DFT results

Formula; Symmetry; Theory; Result; measured
La2Ti2O7; Cmc21; r2SCAN; calculated minimum direct band gap 3.45 eV; La2Ti2O7 (monoclinic perovskite, P21): band gap = 3.8 eV
Ba2TiPoO6; R-3; HSE06; "calculated minimum direct band gap 3.35 eV; theoretical density 7.12 g/cm^3; energy above the convex hull of competing phases 29 meV per atom"; -
CoSbTe; P213; HSE06; calculated minimum direct band gap 0.91 eV; -
orthorhombic Sn1 Te4 Th1; Cmc21; HSE06; calculated minimum direct band gap 1.13 eV; -
orthorhombic H1 Na1 O1; Pbcm; HSE06; "calculated minimum direct band gap 5.29 eV; theoretical density 2.28 g/cm^3; energy above the convex hull of competing phases 8 meV per atom"; H1 Na1 O1 (Cmcm): density = 2.03 g/cm³
Sb2O3; Cmc21; HSE06; calculated minimum direct band gap 3.85 eV; Sb2O3 (Pccn): optical gap = 3.32 eV (taking the transition as direct, at an unstated temperature, by diffuse reflectance, on a powder)
hexagonal C1 F1 K1 O3 Sr1; P-6m2; HSE06; calculated minimum direct band gap 5.91 eV; optical gap = 6.36 eV (single crystal, UV transmission cut-off wavelength)
hexagonal H1 Nb1 P4 Si2; P63/mmc; HSE06; calculated minimum direct band gap 2.07 eV; -